First-principles data

Ba₂TiSnO₆ (P4/mmm), biaxial ε_∥ = +1%, (001) plane by DFT-LDA -> effective mass of electrons 0.27 m0
HfZrTiO6 (P3m1) by mBJ -> calculated E_gap 3.25 eV
fluorite-type CoSi₂, under biaxial strain of -2.25% in the (111) plane, other dimensions fixed by DFT (PBEsol) -> calculated E_gap 0.00 eV
ordered SnS₀.₅Se₁.₅ (P-6m2), using the W₂SSe₃ cell parameters by PBE+D3(BJ) (remark: doubtful) -> density of states within about 0.4 eV of the Fermi energy 0.591 states/eV per atom
hexagonal La₂O₂S by SevenNet-0 (machine-learned potential) -> atomic volume 19.9 Å³ per atom [measured: volume 19.70 Å³/atom (diffraction)]
PtInSn (F-43m) by PET-MAD-S 1.6 (machine-learned potential) -> atomic volume 22.1 Å³ per atom
InGaSeTe (P-6m2), biaxial ε_∥ = -0.5%, (0001) plane by PBE+D3(BJ) -> lowest optical-branch frequency at the BZ center (negative for an imaginary mode) 18.09 cm-1
Cd2SSe (Cm) by HSEsol -> calculated E_gap 1.60 eV
Zn6Te5O (P31m) by MACE-MPA-0 (machine-learned potential) -> lowest optical-branch frequency at the BZ center (negative for an imaginary mode) 49.00 cm-1
ordered Mo₀.₇₅W₀.₂₅S₂ (Imm2) by MACE-MPA-0+D3(BJ) (machine-learned potential) -> atomic volume 17.9 Å³ per atom
InB₅N₆ (P-6m2) by PBE+D3(BJ) -> atomic volume 11.3 Å³ per atom
InGa₂AlO₆ (Cm) by DFT (PBEsol) -> enthalpy of formation -2.14 eV per atom
AlTaO4 (C2/m), -1.5% uniaxial strain along [010] by PET-MAD-S 1.6 (machine-learned potential) -> E_strain 2.495 meV/atom, applied uniaxial stress (σ > 0 for tension) -4.572 GPa
PbSnSSe (P4/mmm), under uniaxial strain of -1% in the [110] direction by DFT-LDA -> mean ε_trans 0.086 %
ordered Cd₀.₃₇₅Zn₀.₆₂₅S (P3m1), under uniaxial strain of +1% in the [1-100] direction by SevenNet-l3i5 (machine-learned potential) -> E_strain 0.409 meV/atom, applied uniaxial stress (σ > 0 for tension) 0.587 GPa
VCuBr₂F (P2/m) by PET-OMat-S (machine-learned potential) (remark: without LO-TO splitting) -> highest optical phonon frequency at Γ 511 cm-1
GeSi₂O₆ (C2), under uniaxial strain of +1% in the [001] direction by DFT (PBEsol) -> E_strain 0.328 meV/atom, applied uniaxial stress (σ > 0 for tension) 0.869 GPa
Ba2SrPBi (P4/mmm) by DFT-LDA -> Hill-averaged shear modulus G_H 18.52 GPa, isotropic Young's modulus in the Voigt–Reuss–Hill (VRH) scheme 47.78 GPa, elastic stiffness c11 70.92 GPa, elastic stiffness c12 25.19 GPa, elastic stiffness c13 15.65 GPa, elastic stiffness c33 87.40 GPa
Cd3S2Se (P-3m1), +0.5% biaxial strain in the (10-10) plane by DFT (PBEsol) -> Fermi-level density of states 0.114 states/eV per atom, E_strain 0.411 meV/atom, average in-plane stress (σ_xx + σ_yy)/2 (tensile > 0) 0.618 GPa
MoSe₂, sheet, uniaxial strain of -1.2% in the sheet plane, transverse to the shortest primitive vector by rSCAN -> VBM depth below vacuum 5.58 eV
CdIn2GeO6 (P-6m2), at 16 GPa by SCAN -> density of states within about 0.2 eV of the Fermi energy 0.081 states/eV per atom
CoO (P4₂/mmc) by DFT (r2SCAN) -> density of states within about 0.2 eV of the Fermi energy 0.949 states/eV per atom, average electron speed at the Fermi level 1.757 10⁵ m/s, DOS spin polarization near E_F -75.96 %, maximum local spin moment 0.332 μ_B [measured: CoO (rock salt, Fm-3m): ordered moment 3.8 μB (for Co)]
ordered GeS₁.₇₅Se₀.₂₅ (R3m) by RPBE (remark: doubtful: it includes the strain energy of another functional's geometry) -> enthalpy of formation -0.04 eV per atom
MnFe2Al (I4/mmm) by WC -> net spin moment 0.00 μ_B/atom [measured: MnFe2Al (Fm-3m): saturation moment per atom 0.3425 μB (2 K, spontaneous magnetization)]
ReNiAs (F-43m), using the ReNiSb cell parameters by DFT (PBEsol) -> density of states within about 0.2 eV of the Fermi energy 1.709 states/eV per atom, average electron speed at the Fermi level 1.891 10⁵ m/s, DOS spin polarization near E_F -19.19 %, maximum local spin moment 1.297 μ_B
WO3 (P4/nmm) by DFT (PBEsol) -> unit-cell parameter a 5.338 Å, c lattice constant 3.913 Å, ρ_calc 6.905 g/cm^3, mean nearest-neighbour distance 1.837 Å [measured: a = 5.25, c = 3.915 Å (tetragonal, above 700 °C); WO3 (P21/c): density 7.29 g/cm³ (298 K)]
AuGaO₂ (P4mm) by rev-vdW-DF2 -> enthalpy of formation -0.51 eV per atom
PbSn₂SSe₂ (P-3m1), biaxial ε_∥ = -3.6%, (11-20) plane by RPBE -> atomic volume 27.6 Å³ per atom
PbFCl-type LaSF by DFT (PBEsol) (remark: doubtful) -> static ε_r 17.3
CuAlNBr (I212121) by DFT (PBE) -> effective mass of electrons 0.29 m0
GaAlPBi (Pmm2), using the GaAlPSb cell parameters by DFT (PBEsol) -> mean nearest-neighbour distance 2.453 Å, average of the 4 shortest interatomic distances from the Bi site 2.635 Å
WVN₂ (P-3m1) by SevenNet-0 (machine-learned potential) -> lowest optical-branch frequency at the BZ center (negative for an imaginary mode) 24.93 cm-1